DFT results

ordered PbS0.6Se0.4 [R-3m, No. 166]; WC (remark: doubtful: it includes the strain energy of another functional's geometry); ΔH_f: -0.6 eV/atom
alpha-quartz silica, under biaxial strain of +2.4% in the (0001) plane; GGA-PBEsol; volume per atom: 13 A^3/atom [experiment: unstrained SiO2 (P3121): volume 12.58 Å³/atom (diffraction)]
TaNb3O8 [Cmmm], -1% uniaxial strain along [001]; r2SCAN meta-GGA; volume per atom: 12 A^3/atom
Pt3GeO4 [Cm, No. 8]; DFT-LDA (remark: doubtful: the gap is so narrow that the bands may be crossed or inverted); calculated E_gap: 0.1 eV